Computed values

With DFT-r2SCAN, we obtain for Ag2GeTe2Se (Imm2) a formation energy per atom of -0.1 eV atom⁻¹. With r²SCAN+U, we obtain for FeCrTeO6 (P42nm) a formation energy per atom of -1.7 eV atom⁻¹. With DFT-r2SCAN, we obtain for Mg2Ga (P-62c) a formation energy per atom of -0.2 eV atom⁻¹. As measured, Mg2Ga (P-62c) has a formation enthalpy of -0.12126 eV/atom (referred to solid Mg and solid Ga). With DFT-r2SCAN, we obtain for cubic Mg2Ge a formation energy per atom of -0.4 eV atom⁻¹. Measurements on it find a formation enthalpy of -115 kJ/mol, or -0.399 eV/atom (CaF2 type (C1), 298 K). With DFT-r2SCAN, we obtain for ScRhO3 (Pnma) a formation energy per atom of -2.4 eV atom⁻¹. Calculations on DyAuIn2 (I4/mmm) with DFT-r2SCAN yield a formation energy per atom of -0.7 eV atom⁻¹. Calculations on NaTi2N3 (I4/mmm) with DFT-r2SCAN yield a formation energy per atom of -1.5 eV atom⁻¹. Calculations on BaMnV2O8 (C2/m) with r²SCAN+U yield a formation energy per atom of -2.5 eV atom⁻¹. Calculations on BiScO4 (P2/c) with r²SCANh yield a formation energy per atom of -2.1 eV atom⁻¹. Calculations on η-Mn3N2 with DFT-r2SCAN yield a formation energy per atom of -0.6 eV atom⁻¹. In experiments on Mn3N2 (I4/mmm), the formation enthalpy is -0.403 eV per atom (give or take 0.016, for the composition Mn₃N₁.₉₅, by oxide melt solution calorimetry). Calculations on BaCu2O2 (I41/amd) with DFT-HSE06 yield a formation energy per atom of -1.4 eV atom⁻¹. With r²SCAN+U, we obtain for ZnNiGe2O6 (C2/c) a formation energy per atom of -1.7 eV atom⁻¹. Calculations on NaSr7 (Fm-3m) with DFT-r2SCAN yield a formation energy per atom of 0.0 eV atom⁻¹. Calculations on SrCu3Mn4O12 (Im-3) with r²SCAN+U+rVV10 yield a formation energy per atom of -1.7 eV atom⁻¹. With HSE06+D3, we obtain for Li2SiOS2 (Cmc21) a formation energy per atom of -1.7 eV atom⁻¹. With DFT-HSE06, we obtain for CaGeTe2 (P4/mmm) a formation energy per atom of -0.9 eV atom⁻¹. Calculations on MgHg2Cd2Te5 (R3m) with r²SCAN+rVV10 yield a formation energy per atom of -0.5 eV atom⁻¹. With r²SCAN+U, we obtain for Ba3SrY8Cu4O20 (Pm) a formation energy per atom of -3.1 eV atom⁻¹. With DFT-r2SCAN, we obtain for La2Sn2O7 (Fd-3m) a formation energy per atom of -2.8 eV atom⁻¹. Experiment gives La2Sn2O7 (Fd-3m) a formation enthalpy of -3091 kJ/mol, or -2.912 eV/atom (drop solution calorimetry with the oxides' enthalpies). Calculations on Ta4NbGe3 (I4/mcm) with DFT-r2SCAN yield a formation energy per atom of -0.4 eV atom⁻¹. With DFT-r2SCAN, we obtain for Sr6YGa(BO3)6 (R-3) a formation energy per atom of -3.0 eV atom⁻¹. With DFT-r2SCAN, we obtain for KFe2S3 (Cmcm) a formation energy per atom of -0.9 eV atom⁻¹. Calculations on MnCrF5 (C2/c) with r²SCAN+U yield a formation energy per atom of -3.0 eV atom⁻¹. Calculations on CrB-type TaB with DFT-r2SCAN yield a formation energy per atom of -0.9 eV atom⁻¹.